* Mn2Y2S7 (Fd-3m), spins ferromagnetic: hybrid DFT (HSE06) net magnetization 0.55 μB/atom
* NiAs-type molybdenum mononitride (P63/mmc), -0.75% uniaxial strain along [1-100]: DFT-PBEsol cell volume per atom 9.7 Å³/atom; vs measured: unstrained MoN (P63mc): volume 10.01 Å³/atom (diffraction)
* antifluorite magnesium stannide (Fm-3m): DFT (r2SCAN) cell volume per atom 25.7 Å³/atom; vs measured: volume 25.80 Å³/atom (diffraction)
* Sc3GaO6 (R3), +1% biaxial strain in the (0001) plane: rev-vdW-DF2 CBM effective mass 1.90 m_e
* CdHgSSe (R3m), -1% uniaxial strain along [0001]: DFT-PBE E(ε) − E(0) 0.531 meV atom⁻¹, longitudinal stress in uniaxial tension (+) or compression (−) -0.576 GPa
* WMo2S6, sheet: RPBE+SOC IP 5.67 eV
* ordered Hf0.25Ti0.75O2 (Pmmm), -0.8% uniaxial strain along [010]: PET-OMAD-S+D3(BJ) (machine-learned potential) cell volume per atom 10.6 Å³/atom
* B3N2As (Cm): GFN1-xTB (tight binding) bulk elastic modulus 162 GPa
* Ru5Mo3 (Pmm2), -3% biaxial strain in the (001) plane: DFT (r2SCAN) cell volume per atom 13.9 Å³/atom
* Sn3S5Se (P3m1), -1.5% biaxial strain in the (0001) plane: r2SCAN+D3(BJ) CBM effective mass 0.37 m_e
* VTiHf2N4 (P2/m), -0.8% biaxial strain in the (001) plane: DFT-PBE net magnetization 0.00 μB/atom
* ordered Hf0.5Zr0.5N (P-6m2), +1.2% uniaxial strain along [0001]: DFT-PBE theoretical electronic band gap 0.00 eV
* PbHfO2S (P4/mmm), at 9 GPa: DFT (LDA) relative change in volume ΔV/V0 -5.706 %
* Co2NiSi6 (P-3m1): DFT-PBEsol mean density of states in a window of roughly ±0.2 eV centred on EF 0.225 states/eV per atom
* VLaCa2O6 (P21/c): PBE+U net magnetization 0.00 μB/atom
* Al2In4NSb5 (P3m1): DFT (r2SCAN) crystallographic density Dx 5.240 g/cm³, mean nearest-neighbor separation 2.611 Å, a-axis lattice constant 4.382 Å, cell length c 21.65 Å, mean N-site bond distance (CN = 4) 2.449 Å
* NbTaLiNaO6 (R3), +1.2% biaxial strain in the (0001) plane: DFT-PBE cell volume per atom 11.9 Å³/atom
* Ag3V9O16 (P-4m2): PBE+U E_f -2.09 eV atom⁻¹
* K2SbNbO6 (Pmm2): DFT-PBEsol longest Nb bond length in the first coordination shell 2.120 Å
* La2ZnTiO6 (lanthanum zinc titanate) (R-3): DFT-PBEsol cell volume per atom 12.1 Å³/atom; vs measured: La2ZnTiO6 (P21/c): volume 12.33 Å³/atom (diffraction)
* double perovskite AgBa2O6I: DFT-PBE cell volume per atom 15.9 Å³/atom
* ordered In0.5Ga0.5P (P3m1), +1.6% biaxial strain in the (0001) plane: PBE+D3 E(ε) − E(0) 5.407 meV atom⁻¹, average in-plane stress (tensile positive) 2.265 GPa
* VOCl (vanadium(III) oxychloride) (Pmmn), -2.4% biaxial strain in the (001) plane: r2SCAN+D3(BJ) a-axis lattice constant 3.241 Å, unit cell dimension b 3.660 Å, cell length c 8.052 Å, crystallographic density Dx 3.560 g/cm³, mean nearest-neighbor separation 2.076 Å, shortest Cl–neighbor distance in the first coordination shell 2.356 Å; vs measured: VOCl (Pmmn): a = 3.3, b = 3.78, c = 7.91 Å (diffraction, on the paper's own axes); unstrained VOCl (Pmmn): density 3340 kg/m³, or 3.34 g/cm³ (298 K)
* AlGaInAs3 (P3m1): GFN1-xTB (tight binding) Hill shear modulus 17.61 GPa, Young's modulus E in the Hill approximation 48.16 GPa, elastic constant C11 92.36 GPa, elastic constant C12 45.92 GPa, elastic constant C13 42.67 GPa, elastic constant C33 96.85 GPa